Simulation summary

SnPbHg₆Se₆Te₂ [Pm]
functional: PBEsol
theoretical electronic band gap: 0.00 eV

strontium aluminum niobate [Fm3̄m], -3% biaxial strain parallel to (001)
functional: PBEsol
remark: doubtful
harmonic mean of the directional hole effective masses: 1.138 m0

CeFe₂In₃ [P6/mmm]
functional: LDA
remark: doubtful: it includes the strain energy of another functional's geometry
E_form: 0.08 eV atom⁻¹

CsNaZnS2 [C2/c], +3% uniaxial strain along [100]
functional: PBEsol
V/N: 25.9 Å3/atom

HfAgSi₂ [P4/nmm]
functional: PBEsol
average DOS within approximately ±0.2 eV of the Fermi level: 0.385 states/eV per atom
Hill shear modulus: 76.81 GPa
Young's modulus (Voigt–Reuss–Hill average): 193.9 GPa
single-crystal elastic constant C11: 226.6 GPa
single-crystal elastic constant C12: 122.3 GPa
single-crystal elastic constant C13: 88.74 GPa

Cs₂NaFeBr₆ [Fm3̄m]
functional: HSE06
remark: not the ground state; doubtful
harmonic mean of the directional hole effective masses: 1.304 m0

CGe₁₃Si₂ [P3m1]
functional: r2SCAN
average DOS within approximately ±0.4 eV of the Fermi level: 0.057 states/eV per atom

TiSi2-type RuAl₂, under uniaxial strain of +3.6% in the [010] direction, other dimensions fixed
functional: HSE06
average nearest-neighbour interatomic distance: 2.566 angstrom
shortest Ru nearest-neighbour distance: 2.566 angstrom
first-shell Ru bond distance (max.): 2.739 angstrom

Mg3STe2 [Imm2]
functional: PBEsol
Hill shear modulus: 13.50 GPa
Young's modulus (Voigt–Reuss–Hill average): 36.60 GPa
ν (Hill average): 0.355
longitudinal acoustic velocity (polycrystalline average): 4.205 km s⁻¹
shear sound speed (polycrystalline): 1.991 km s⁻¹

Xe [P63/mmc]
functional: DD-RSH-CAM
theoretical lowest direct bandgap: 10.31 eV
experiment: Xe (Fm-3m): band gap 9.3 eV (6 K, Wannier fit to the exciton series in reflectivity)

Cd₆STe₅ [P3m1]
functional: PET-MAD-S 1.6 (machine-learned potential)
V/N: 33.5 Å3/atom

Ag4Zn2SnSiO8 [P1], -0.8% biaxial strain in the (100) plane
functional: r2SCAN
V/N: 13.8 Å3/atom